Computed values

monoclinic wolframite-type CuWO₄ | HSE06 hybrid DFT (remark: not the ground state) | largest spin moment on one atom 0.790 μB; vs observed: CuWO4 (triclinic cuproscheelite, P-1): ordered moment 0.67 μB (for Cu)